First-principles data

We ran WC on VHf2TaSi4 in Pmmm (pressure: 3 GPa) and found that its calculated energy gap is 0.00 eV.
We ran HSE06 on AgCuSe6 in C2/m and found that its calculated energy gap is 0.00 eV.
We ran PBEsol on Zn2HgS2Te in I-4m2 (pressure: 1.5 GPa) and found that its calculated energy gap is 0.46 eV.
We ran PBE0 on manganese hexafluorozirconate (MnZrF6) in R-3 and found that its calculated energy gap is 6.43 eV.
When HfZrTi2Ni4Si4 in Cm (+1.6% [100] uniaxial strain) is calculated with r²SCAN, the calculated energy gap is 0.00 eV.
We ran TPSSh on ordered Mg0.5Hg0.5Te in Pmn21 and found that its calculated energy gap is 1.27 eV.
When Cd3S2Te in Cm (+4.5% biaxial strain in the (001) plane, other dimensions held) is calculated with HSE06, the calculated energy gap is 1.28 eV.
We ran r²SCAN on Mg4ZnCdSe6 in C2 and found that its calculated energy gap is 1.07 eV.
We ran LDA on Y2Ni3ZnGe4 in P-4m2 and found that its calculated energy gap is 0.00 eV.
When Ti2CoSb in P21/m (in the Zr2CoSb lattice) is calculated with HSE06, the calculated energy gap is 0.00 eV.
We ran LAK on tristrontium aluminate (Sr3Al2O6) in I4/mmm (under biaxial strain of -1.2% in the (100) plane) and found that its calculated energy gap is 2.91 eV. In the lab, unstrained Sr3Al2O6 (Pa-3) shows a band gap of 6.3 eV.
When Mo2TiVSe8 in Pmm2 is calculated with HSE06+D3(BJ), the calculated energy gap is 0.00 eV.
When AgCu5P in P4/mmm is calculated with LDA, the calculated energy gap is 0.00 eV.
When FeMoCo16 in C2/m is calculated with PBEsol, the calculated energy gap is 0.00 eV.
When W4ReMo3Sn4 in Amm2 (+1.5% biaxial strain in the (100) plane) is calculated with HSE06, the calculated energy gap is 0.00 eV.
When ordered Mg0.5Zn0.5Se in P-6m2 (+2% [0001] uniaxial strain) is calculated with PBEsol, the calculated energy gap is 0.00 eV.
We ran HSE06 on InAl5As3P3 in P3m1 and found that its calculated energy gap is 1.31 eV.
When TiTaO4 in I-4m2 (under biaxial strain of -0.8% in the (001) plane) is calculated with PBEsol, the calculated energy gap is 0.00 eV.
When Mg3Sc2Co2 in C2/m (-2.4% uniaxial strain along [001]) is calculated with LDA, the calculated energy gap is 0.00 eV.
When H2CdF4 in C2/m is calculated with SCAN0, the calculated energy gap is 7.67 eV.
When ScSb3Se4TeS in Pm (pressure: 1.5 GPa) is calculated with HSE06+D3, the calculated energy gap is 0.55 eV.
We ran PBEsol on monoclinic gallium(III) sulfide in Cc (under biaxial strain of +1.2% in the (001) plane) and found that its calculated energy gap is 1.64 eV. In experiments on unstrained Ga2S3 (monoclinic, Cc), the band gap is 3.05 eV (single crystal, 300 K, thermoreflectance).
We ran LDA+SOC on BaAuPdGe2 in I-4m2 and found that its calculated energy gap is 0.00 eV.
When Mg3Zn3Se4Te2 in P3m1 is calculated with M06, the calculated energy gap is 2.46 eV.